blödite (Na2Mg(SO4)2·4H2O): theory against experiment

Density. Calculations give 2.32 g/cm³ with r2SCAN+rVV10 and 2.27 g/cm³ with r²SCAN. In the lab it is 2.23 g/cm³ (blödite), 2.25 g/cm³ (bloedite), 2.232 g/cm³ (astrakhanite) and 2.218 g/cm³ (blödite, calculated from X-ray cell).

Volume. Calculations give 9.57 Å³/atom with r2SCAN+rVV10 and 9.8 Å³/atom with r²SCAN. Experiment gives 9.98 Å³/atom (diffraction).

Static dielectric constant. Calculations give 5.5 with r²SCAN. In the lab it is 6.5 (astrakhanite).